- Mg4LaZn3 (space group P4/mmm): HSE DOS within ~0.2 eV of EF 0.560 states/eV per atom
- Pt5Ag3 (space group R-3m): HSE DOS within ~0.2 eV of EF 0.437 states/eV per atom
- Zr2Au4ZnAl (space group P-3m1): GGA-PBEsol DOS within ~0.2 eV of EF 0.487 states/eV per atom, G_VRH 55.72 GPa, Young's modulus (Voigt–Reuss–Hill average) 148.9 GPa, elastic stiffness coefficient c11 222.2 GPa, elastic stiffness coefficient c12 126.7 GPa, elastic stiffness coefficient c13 96.55 GPa
- NiSb2 (space group Pnnm): SCAN DOS within ~0.2 eV of EF 0.406 states/eV per atom
- Pb2IrRhN2 (space group Pmmm): r2SCAN+SOC DOS within ~0.2 eV of EF 0.399 states/eV per atom
- Ta (space group Im-3m), -0.5% biaxial strain in the (111) plane: r2SCAN+SOC DOS within ~0.2 eV of EF 1.308 states/eV per atom, average Fermi velocity 5.931 10⁵ m/s, direction-averaged Drude plasma frequency 8.721 eV, intraband plasma energy for polarisation parallel to the basal plane 8.722 eV, intraband plasma frequency ωp (E ∥ c) 8.719 eV, orientation-averaged ρλ product 4.348 10⁻¹⁶ Ω m²; vs measured: unstrained Ta (Im-3m): plasma energy 7.2 eV (295 K, Drude fit), plasma energy 6.2 eV
- HfCuSi2 (space group P4/nmm), ε_biax = +1.2% in the (001) plane: optB88-vdW DOS within ~0.2 eV of EF 0.416 states/eV per atom
- Ti3C (space group Immm): HSEsol DOS within ~0.2 eV of EF 0.586 states/eV per atom, average Fermi velocity 3.599 10⁵ m/s
- ScPdZn (space group Cmcm): r²SCAN DOS within ~0.2 eV of EF 0.548 states/eV per atom, direction-averaged Drude plasma frequency 4.830 eV, orientation-averaged ρλ product 12.84 10⁻¹⁶ Ω m²
- Hf2TiN2 (space group R-3m): GGA-PBEsol DOS within ~0.2 eV of EF 0.530 states/eV per atom, G_VRH 118.4 GPa, Young's modulus (Voigt–Reuss–Hill average) 298.4 GPa, elastic stiffness coefficient c11 370.8 GPa, elastic stiffness coefficient c12 74.04 GPa, elastic stiffness coefficient c13 150.4 GPa
- NaCu2 (space group Fd-3m): MS-PBEl DOS within ~0.2 eV of EF 0.272 states/eV per atom
- PtZn2Cu (space group Cmmm): GGA-PBEsol DOS within ~0.2 eV of EF 0.300 states/eV per atom, average Fermi velocity 8.217 10⁵ m/s, G_VRH 57.79 GPa, Young's modulus (Voigt–Reuss–Hill average) 155.7 GPa, direction-averaged Drude plasma frequency 6.906 eV, orientation-averaged ρλ product 10.25 10⁻¹⁶ Ω m²